Within non-SCC DFTB (tight binding), SiO$_{2}$ (C2/c) (uniaxially strained by -1.6% along [001]) is found to have a V/N of 14 Å^3/atom. In experiments on unstrained SiO2 (C2/c), the volume is 17.22 Å³/atom (diffraction). Au$_{3}$CuSn$_{4}$ (C2/m) (-3% (001) biaxial strain) was studied in LDA, where its V/N equals 20 Å^3/atom. Within MACE-MPA-0 (machine-learned potential), Ir$_{6}$PtNi (P$\bar{6}$m2) is found to have a V/N of 14 Å^3/atom. ordered HgS$_{0.75}$Te$_{0.25}$ (Cm) was studied in Stillinger-Weber (force field), where its V/N equals 27 Å^3/atom. Within SevenNet-0 (machine-learned potential), HfNbCN (P4/mmm) is found to have a V/N of 12 Å^3/atom. rock-salt AgCl (initial structure: P21/m) was studied in PBE, where its V/N equals 22 Å^3/atom. Measurements on it find a volume of 21.33 Å³/atom (diffraction). Within PET-MAD-S 1.6 (machine-learned potential), paraelectric CsH$_{2}$PO$_{4}$ (-0.75% (001) biaxial strain) is found to have a V/N of 14 Å^3/atom. Experimentally, unstrained CsH2PO4 (P21/m) has a volume of 14.67 Å³/atom (diffraction). Within PBEsol, Fe2CoNi (P-6m2) (+1% biaxial strain in the (11-20) plane) is found to have a V/N of 11 Å^3/atom. ZrGeSi$_{4}$N$_{8}$ (Pm) was studied in PBEsol, where its V/N equals 12 Å^3/atom. Within PET-OMat-S (machine-learned potential), MoCrC2Te2 (P2/m) is found to have a V/N of 17 Å^3/atom. Within PET-OMat-S (machine-learned potential), PbTi$_{2}$SnO$_{6}$ (P4/mmm) (under 1.5 GPa) is found to have a V/N of 12 Å^3/atom. Within PBEsol, ordered GaTe$_{0.5}$S$_{0.5}$ (Fmmm) is found to have a V/N of 24 Å^3/atom. Within SevenNet-0 (machine-learned potential), MnSiN$_{2}$ (Pna2$_{1}$) (+3.6% (001) biaxial strain) is found to have a V/N of 12 Å^3/atom. As measured, unstrained MnSiN2 (Pna21) has a volume of 10.89 Å³/atom (diffraction). Within PET-MAD-S 1.6 (machine-learned potential), InGaAsSb (Pm) is found to have a V/N of 29 Å^3/atom. Pb3ZrRu2O9 (Cmmm) was studied in PBEsol, where its V/N equals 13 Å^3/atom. Within PBE, Ru (Fm$\bar{3}$m) is found to have a V/N of 14 Å^3/atom. In the lab, Ru (P63/mmc) shows a volume of 13.57 Å³/atom (diffraction).